Calculated properties

cubic Sb (space group Pm-3m) | MACE-MPA-0 (machine-learned potential) | volume: 30.0 Å³/atom; vs observed: volume 31.55 Å³/atom (diffraction)
orthorhombic ordered Sn<sub>0.25</sub>Ge<sub>0.625</sub>Si<sub>0.125</sub> (space group Aem2) | GFN1-xTB (tight binding) | volume: 25.6 Å³/atom
tetragonal NaMnAs (space group P4/nmm), -2.4% equibiaxial strain in (110) | DFT-PBEsol | volume: 18.3 Å³/atom; vs observed: unstrained NaMnAs (P4/nmm): volume 20.87 Å³/atom (diffraction)
orthorhombic KScPb<sub>2</sub>O<sub>6</sub> (space group Amm2), under an applied pressure of 4 GPa | PW91 | volume: 15.5 Å³/atom
Al2PAs (space group R3m), -0.5% biaxial strain in the (0001) plane | DFT (r2SCAN) | volume: 21.6 Å³/atom
PdNi3 (space group Cmmm) | PET-OMat-S (machine-learned potential) | volume: 12.0 Å³/atom
monoclinic Ca<sub>4</sub>Mn<sub>9</sub>O<sub>17</sub> (space group C2) | PBE+U | volume: 12.4 Å³/atom
rhombohedral ordered In<sub>1.5</sub>Ga<sub>0.5</sub>O<sub>3</sub> (space group R3), -0.8% equibiaxial strain in (0001) | MACE-MPA-0 (machine-learned potential) | volume: 12.2 Å³/atom